Computed values

HSE06 hybrid DFT predicts that As2 Ru2 Zn1 in P-4c2 has a formation energy from the elements of -0.4 eV/atom.
r2SCAN+rVV10 gives InPSe2S2 in C2/m a formation energy from the elements of -0.4 eV/atom.
r2SCAN+U+rVV10 predicts that F2 V1 in Pmmn has a formation energy from the elements of -2.8 eV/atom.
r2SCAN+rVV10 gives TlCuZrSe3 in Cmcm a formation energy from the elements of -1.0 eV/atom.
r2SCAN meta-GGA predicts that Al3 Li1 Si6 in Cmmm has a formation energy from the elements of 0.0 eV/atom.
r2SCAN meta-GGA gives Ag2 P1 S3 in P2$_1$/c a formation energy from the elements of -0.3 eV/atom.
r2SCAN+rVV10 gives Sb2 Te3 in Pnma a formation energy from the elements of 0.1 eV/atom. Experiment gives Sb2 Te3 (R-3m) a formation enthalpy of -59.05 kJ/mol (powder, 298 K, EMF with glycerol electrolyte).
HSE06 hybrid DFT predicts that Bi1 In1 Se2 in R-3m has a formation energy from the elements of -0.4 eV/atom.
r2SCAN+rVV10 predicts that As4 Ru1 in P2$_1$/c has a formation energy from the elements of -0.2 eV/atom.
r2SCAN meta-GGA predicts that H9 K2 Na1 Ni3 in R-3m has a formation energy from the elements of -0.2 eV/atom.
r2SCAN meta-GGA gives paraelectric SrBi$_2$Ta$_2$O$_9$ in I4/mmm a formation energy from the elements of -2.6 eV/atom.
r2SCAN meta-GGA gives O11 Sr4 Ti4 in P4/mmm a formation energy from the elements of -3.3 eV/atom.
r2SCAN+rVV10 predicts that AlNOF4 in Pc has a formation energy from the elements of -2.5 eV/atom.
r2SCAN meta-GGA gives Cd3 O8 Sb2 in I4$_1$/a a formation energy from the elements of -1.5 eV/atom.
r2SCAN meta-GGA gives F11 H4 O15 Tm15 in P3m1 a formation energy from the elements of -3.8 eV/atom.
r2SCAN meta-GGA predicts that As1 Fe1 Li1 in I-4m2 has a formation energy from the elements of -0.3 eV/atom.
r2SCAN+rVV10 predicts that Hf1 O8 W2 in P-31c has a formation energy from the elements of -2.7 eV/atom.
r2SCAN meta-GGA predicts that La1 Zn2 in Imma has a formation energy from the elements of -0.4 eV/atom. Measurements on it find a formation enthalpy of -101 kJ/mol (give or take 0.061, at 298 K, by solution calorimetry in tin).
r2SCAN meta-GGA gives Be5 Se2 Te3 in I-4m2 a formation energy from the elements of -0.6 eV/atom.
r2SCAN+rVV10 predicts that CuAl2 in P4/mmm has a formation energy from the elements of -0.1 eV/atom. In experiments on CuAl2 (I4/mcm), the formation enthalpy is -9.75 kcal/mol (298 K).
r2SCAN meta-GGA gives VMoO5F in P21 a formation energy from the elements of -2.3 eV/atom.
r2SCAN meta-GGA gives C2 Cl2 Ti3 in R-3m a formation energy from the elements of -1.4 eV/atom.
r2SCAN0 gives HoGeF7 in P21/c a formation energy from the elements of -3.6 eV/atom.
DFT (PBEsol) gives Fe2RuTe6 in P-31m a formation energy from the elements of -0.2 eV/atom.
r2SCAN meta-GGA gives Al1 La1 N2 in P2$_1$2$_1$2$_1$ a formation energy from the elements of -1.5 eV/atom.
HSE06 hybrid DFT predicts that Cu4 Se4 Zr1 in P-43m has a formation energy from the elements of -0.7 eV/atom.
r2SCAN meta-GGA gives Ba1 Cs1 O20 Rb5 Si8 in Pm a formation energy from the elements of -2.8 eV/atom.
r2SCAN meta-GGA predicts that PrTiN2 in Pnma has a formation energy from the elements of -1.7 eV/atom.
DFT (PBEsol) gives Au1 N1 Ti3 in Pm-3m a formation energy from the elements of -1.1 eV/atom.
r2SCAN+rVV10 predicts that PbSi2O6 in P42/mnm has a formation energy from the elements of -2.1 eV/atom.
r2SCAN+rVV10 gives Be1 Li1 Si1 Sr1 in Cmcm a formation energy from the elements of -0.1 eV/atom.
r2SCAN meta-GGA gives B2 Ni1 W1 in Pmma a formation energy from the elements of -0.2 eV/atom.